First-principles data

Compound & Symmetry & Method & V/N [Å^3/atom] & measured \\
\hline
GaIn$_{2}$Ca$_{2}$ & C2/m & r2SCAN meta-GGA & 26.8 & - \\
AgLaCa$_{2}$S$_{4}$ & P2/m & r2SCAN meta-GGA & 23.6 & - \\
LaPbKBr$_{6}$ & P$\bar{3}$1c & r2SCAN+rVV10 & 38.4 & - \\
FrYHgSe3 & Cmcm & r2SCAN+rVV10 & 31.6 & - \\
CdAcCsTe$_{3}$ & Cmcm & r2SCAN+rVV10 & 41.2 & - \\
PuLiAs$_{2}$ & Pm & r2SCAN meta-GGA & 20.4 & - \\
rubidium hexabromoantimonate(IV) (Rb$_{2}$SbBr$_{6}$) & Fm$\bar{3}$m & r2SCAN+rVV10 & 33.2 & Rb2SbBr6 (I41/amd): volume 34.54 Å³/atom (diffraction) \\
MnCrB & C2/m & r2SCAN meta-GGA & 9.5 & - \\
PdMgLi$_{2}$F$_{6}$ & P1 & r2SCAN meta-GGA & 11.3 & - \\
Ti$_{2}$YNa$_{3}$Te$_{6}$ & C2/m & r2SCAN+rVV10 & 28.3 & - \\
SnAl$_{3}$Y$_{2}$ & Pmm2 & r2SCAN meta-GGA & 23.0 & - \\
Pd$_{3}$NiTi$_{2}$HfAs$_{4}$ & Pm & r2SCAN meta-GGA & 16.5 & - \\
SnCsSbS$_{3}$ & P2$_{1}$/m & r2SCAN+rVV10 & 28.9 & - \\
AgPt$_{6}$Mn & P4/mmm & r2SCAN meta-GGA & 15.3 & - \\
In$_{8}$Ni$_{2}$BaO$_{15}$ & Cmc2$_{1}$ & r2SCAN+U & 13.0 & - \\
AcBaON & Pca2$_{1}$ & r2SCAN+rVV10 & 24.4 & - \\